Simulation summary

As measured, unstrained TiO2 (anatase, I41/amd) has a highest zone-centre phonon of 639 cm⁻¹ (powder, Raman). According to SevenNet-l3i5 (machine-learned potential), anatase titanium(IV) oxide ((100)-plane biaxial strain: -3%) (remark: without LO-TO splitting) has a highest phonon wavenumber at q = 0 (without LO–TO splitting) of 637 cm-1.
At the PBE level, Lu4S5O (Cm) shows an E_form of -2.17 eV per atom.
At the r2SCAN level, scandium sesquioxide (R3m) (-2.4% [11-20] uniaxial strain) shows an electron effective mass m* of 0.84 m_e.
At the PBE level, RuCo (C2/m) (+2.25% uniaxial strain along [010], other dimensions held) shows a density of electronic states g(E) within roughly 0.2 eV on either side of the Fermi level of 1.305 states/eV per atom, an average band velocity magnitude at EF of 2.991 10⁵ m/s, a spin polarization near the Fermi level of 5.90 %, a maximum local spin moment of 1.102 μB, an E_strain of 7.296 meV/atom and a σ (uniaxial, tension positive) of 8.469 GPa.
At the non-SCC DFTB+LJ (tight binding) level, hexagonal boron nitride (under uniaxial strain of -2.4% in the [1-100] direction, other dimensions fixed) shows an electron effective mass m* of 0.55 m_e.
At the PBE level, HfZrN2 (P4/mmm) shows a lowest ω_opt(Γ) (< 0 if imaginary) of 167.7 cm-1.
At the SevenNet-l3i5 (machine-learned potential) level, Ag2Cu2OS (Cmm2) (-2% [100] uniaxial strain) (remark: doubtful: it relaxed to a cell whose proportions differ from the given one's by over 8%) shows a V/N of 18.3 Å³/atom.
At the PBEsol level, Ti4C3N (R-3m) ((0001)-plane biaxial strain: +1.2%) shows a cell length a of 3.059 angstrom, a length of lattice vector c of 29.40 angstrom, a calculated density of 5.048 g/cm³, a mean distance to the closest neighbouring atom of 2.134 angstrom, a minimum distance from N to its nearest neighbors of 2.161 angstrom and a longest N bond length in the first coordination shell of 2.161 angstrom.